[v2-sregTM] NaYAs2O7 [C2], -1% uniaxial strain along [100]: theoretical min. direct gap = 4.165 eV
[TM] MgHgSe2 [I-42d], +1% uniaxial strain along [001]: theoretical energy gap = 1.05 eV
[DFT-PBEsol] SrPbHf2S6 [Imm2]: calculated density = 6.115 g cm⁻³, average nearest-neighbor distance ⟨dNN⟩ = 2.580 Å, cell length a = 6.877 Å, cell length b = 9.573 Å, lattice parameter c = 6.963 Å, average distance from S to its 2 nearest neighbors = 2.506 Å
[DFT-PBEsol] Ta2O5 [Cmmm], at 9 GPa: volume per atom = 13.3 A^3/atom; vs measured: Ta2O5 (Pmmm) at ambient pressure: volume 12.73 Å³/atom (diffraction)
[r2SCAN+rVV10] GeSi5C6 [C222]: theoretical min. direct gap = 1.791 eV
[WC] TaWInC [P-6m2]: electronic density of states near the Fermi level (within about 0.2 eV) = 0.451 states/eV per atom
[SevenNet-l3i5 (machine-learned potential)] WNb2Rh3 [P4/mmm]: formation enthalpy = -0.27 eV/atom
[PBEsol+SOC] CaTiNi2 [P4/mmm]: electronic density of states near the Fermi level (within about 0.2 eV) = 0.713 states/eV per atom
[hybrid DFT (HSE06)] SrLi2S2 [P-3m1]: theoretical energy gap = 4.22 eV
[DFT-PBEsol] LaScSb [I4/mmm]: formation enthalpy = -0.90 eV/atom
[OFR2] Ni5Al3 [Cmmm], +1% biaxial strain in the (100) plane: electronic density of states near the Fermi level (within about 0.2 eV) = 0.506 states/eV per atom, ΔE vs. the undeformed cell = 1.318 meV/atom, mean biaxial stress (tension positive) = 1.693 GPa
[mBJ] MgGa2SnN4 [Pmm2]: electron band mass = 0.22 m_0
[r2SCAN+D4] Rb2TeS2F4 [C2/m]: static εr = 6.0
[PET-OMat-S (machine-learned potential)] β-HfMo2O8 [C2/c], +3% uniaxial strain along [100]: minimum optical phonon frequency ω_min at the Γ point (imaginary modes negative) = 62.18 cm⁻¹
[hybrid DFT (HSE06)] Pb4MgS5 [R-3m], at 0.5 GPa: theoretical energy gap = 0.74 eV
[DFT (r2SCAN)] Ca2ZnSnN [P4/mmm], on the lattice of Ca2MgSnN: average nearest-neighbor distance ⟨dNN⟩ = 2.491 Å, ⟨d⟩ from the Zn site to its 2 NNs = 2.064 Å
[AM05] Ba3MgAg2 [P4/mmm]: electronic density of states near the Fermi level (within about 0.2 eV) = 0.942 states/eV per atom
[r2SCAN-L] Heusler TiCu2In: electronic density of states near the Fermi level (within about 0.2 eV) = 0.496 states/eV per atom, ⟨vF⟩ = 4.313 10⁵ m/s
[DFT (r2SCAN)] ordered LiNbSe1.5S0.5 [P3m1], +1.5% uniaxial strain along [11-20]: volume per atom = 17.8 A^3/atom
[DFT (r2SCAN)] CaAuCuGe2 [I-4m2]: formation enthalpy = -0.43 eV/atom
[SOGGA] Hg2Mg4SeTe5 [P3m1]: elastic modulus C44 = 9.32 GPa, isotropic Poisson ratio (VRH) = 0.375, longitudinal wave velocity of the polycrystalline aggregate = 3.240 km s⁻¹, polycrystalline transverse sound velocity = 1.449 km s⁻¹, θD^el = 152.6 K
[DFT (LDA)] cubic K2LiAlH6, at 1.5 GPa: theoretical energy gap = 2.44 eV
[PET-OMat-S (machine-learned potential)] La3Zn2Ga [P4/mmm]: Hill-averaged shear modulus GH = 22.60 GPa, Hill Young's modulus EH = 58.28 GPa, elastic modulus C11 = 63.39 GPa, elastic modulus C12 = 37.51 GPa, elastic modulus C13 = 37.33 GPa, elastic modulus C33 = 63.68 GPa
[optB88-vdW] SrCu5 [F-43m]: volume per atom = 16.1 A^3/atom; vs measured: SrCu5 (P6/mmm): volume 16.21 Å³/atom (diffraction)
[MACE-MPA-0 (machine-learned potential)] Hf2V2N3 [I4/mmm]: elastic modulus C44 = 78.41 GPa, isotropic Poisson ratio (VRH) = 0.293, longitudinal wave velocity of the polycrystalline aggregate = 5.787 km s⁻¹, polycrystalline transverse sound velocity = 3.129 km s⁻¹, θD^el = 457.7 K
[rMS-RPBEl] Ca3Ag2Ga [P4/mmm]: theoretical energy gap = 0.00 eV
[DFT (r2SCAN)] BaAg2Cl8 [I422] (remark: doubtful): mean clamped-ion dielectric constant = 4.228, static refractive index n(0) averaged over directions = 2.056
[r2SCAN+rVV10] CsKLi4AsP [Pmm2]: volume per atom = 24.1 A^3/atom
[HSEsol] L10 AuCu [P4/mmm], +2% uniaxial strain along [110] (remark: doubtful: it relaxed to a cell whose proportions differ from the given one's by over 8%): electronic density of states near the Fermi level (within about 0.2 eV) = 0.216 states/eV per atom, ⟨vF⟩ = 11.72 10⁵ m/s, ΔE vs. the undeformed cell = 2.421 meV/atom, uniaxial stress (tension positive) = 2.413 GPa
[DFT (r2SCAN)] ordered Ga0.2Sc0.6Al0.2N [P1]: volume per atom = 12.9 A^3/atom
[PBEsol+D3(BJ)] BSe [R-3m]: theoretical min. direct gap = 2.862 eV
[HISS] CaLaAg4 [Imm2]: electronic density of states near the Fermi level (within about 0.2 eV) = 0.513 states/eV per atom